First-principles data

When orthorhombic PtSi (space group Pnma) (-1.5% biaxial strain in the (001) plane) is calculated with PET-OMAD-S (machine-learned potential), the strain-induced change in total energy is 5.816 meV/atom and the average in-plane stress (σxx + σyy)/2 (tensile > 0) is -3.963 GPa.
When MgZnO2 (space group R-3m) is calculated with DFT-PBEsol, the volume is 9.5 Å^3/atom.
When rhombohedral S₃SbY (space group R3c) (at 0.5 GPa) is calculated with HSE06@PBE, the calculated bandgap is 1.71 eV.
When triclinic Cr₂Na₄O₁₂Ti₃ (space group P1) is calculated with DFT-r2SCAN, the largest atomic spin magnetic moment is 2.160 μB.
When monoclinic ordered Zr₀.₂₅Hf₀.₇₅N (space group C2/m) is calculated with DFT-PBEsol (remark: without LO-TO splitting), the highest phonon wavenumber at q = 0 (without LO–TO splitting) is 532 1/cm.
As measured, unstrained LiCl (NaCl type, Fm-3m) has an electronic permittivity of 2.7 (infrared reflectivity oscillator fit). When LiCl (space group P63mc) (+1.6% uniaxial strain along [0001], other dimensions held) is calculated with DFT-PBE, the lowest optical-branch frequency at the BZ center (negative for an imaginary mode) is 71.94 1/cm and the direction-averaged optical dielectric constant is 2.442.
When rhombohedral lithium niobate (space group R3c) is calculated with GLLB-SC (remark: doubtful), the average electron effective mass is 1.67 m_0.
Experimentally, GeO2 (P42/mnm) has a volume of 9.22 Å³/atom (diffraction). When GeO2 (space group C2/m) is calculated with SevenNet-l3i5 (machine-learned potential), the volume is 11.3 Å^3/atom.
When a 2D sheet of Nb₂SSe₂Te (on the lattice of Mo2Se2STe) is calculated with DFT-PBEsol, the DOS near EF (about ±0.2 eV) is 0.854 states/eV per atom.
We ran DFT-PBE on monoclinic AlGaInLuO₆ (space group Cm) (-1.2% uniaxial strain along [010]) and found that its average electron effective mass is 0.29 m_0.
We ran MACE-MPA-0 (machine-learned potential) on hexagonal Co₂Li₉Sr (space group P6/mmm) (remark: without LO-TO splitting) and found that its highest phonon wavenumber at q = 0 (without LO–TO splitting) is 336 1/cm.
We ran DFT-r2SCAN on BeSc2P2S (space group P-6m2) (at 6 GPa) and found that its average electron effective mass is 0.55 m_0.
We ran DFT-r2SCAN on monoclinic Ge₄HfO₁₆Si₂Sn (space group Cm) (-2% biaxial strain in the (100) plane) and found that its calculated bandgap is 3.30 eV.
We ran DFT-r2SCAN on rhombohedral C₄GePb₅ (space group R3m) and found that its DOS near EF (about ±0.2 eV) is 0.184 states/eV per atom.
In the lab, unstrained SrZrO3 (Pnma) shows a volume of 13.79 Å³/atom (diffraction). We ran DFT-PBE on tetragonal SrZrO3 (space group I4/mcm) (+1.6% uniaxial strain along [001]) and found that its volume is 14.3 Å^3/atom.
We ran DFT (LDA) on monoclinic NiGa₂S₄ (nickel gallium sulfide) (space group C2/m) (+1.5% uniaxial strain along [010]) and found that its magnetization M is 0.00 μB per atom.
When tetragonal AlLiP₄Sn₂ (space group I-4) (at 3 GPa) is calculated with DFT-PBE, the ΔV/V is -4.764 %.
We ran PET-OMAD-S (machine-learned potential) on zinc blende Sn₀.₅Ge₀.₅ (-3% biaxial strain in the (001) plane) and found that its strain-induced change in total energy is 12.50 meV/atom and its average in-plane stress (σxx + σyy)/2 (tensile > 0) is -2.314 GPa.
When rhombohedral ordered MgS₀.₅Se₀.₅ (space group R-3m) (+2.4% biaxial strain in the (11-20) plane, other dimensions held) is calculated with mBJ (remark: doubtful), the average electron effective mass is 0.36 m_0.
We ran r²SCAN+rVV10 on cubic LuMg₃ (space group Pm-3m) and found that its bulk modulus B0 is 44 GPa.
We ran HSE06@PBE on tetragonal AlPS₄ (aluminum thiophosphate) (space group P-42c) and found that its calculated Eg (direct) is 3.912 eV.
When orthorhombic PdSn (space group Pnma) (+1% biaxial strain in the (010) plane, other dimensions held) is calculated with DFT-PBEsol, the DOS near EF (about ±0.2 eV) is 0.245 states/eV per atom, the strain-induced change in total energy is 2.810 meV/atom and the average in-plane stress (σxx + σyy)/2 (tensile > 0) is 2.272 GPa.
When orthorhombic Ga₃N₄Y (space group Cmmm) is calculated with MACE-MPA-0 (machine-learned potential), the formation energy per atom is -0.40 eV atom⁻¹.
When hexagonal ordered W₀.₅Mo₀.₅Se₂ (space group P-6m2) (+1.5% biaxial strain in the (0001) plane, other dimensions held) is calculated with DFT-r2SCAN (remark: doubtful), the average electron effective mass is 0.55 m_0.